Computed values

According to hybrid DFT (HSE06), substitutional Ge on the P site (site 1 of 2) in BaCoP₂O₇ (space group P1̄) (1 in 12) (remark: doubtful) has a calculated largest energy gap near the Fermi level of 2.102 eV. According to DFT (LDA), β-indium monoselenide has a calculated largest energy gap near the Fermi level of 0.260 eV and a calculated energy separation between the highest filled and lowest empty states of 0.260 eV. When it is measured, the band gap is 1.34 eV (single crystal, 17 K, optical absorption edge).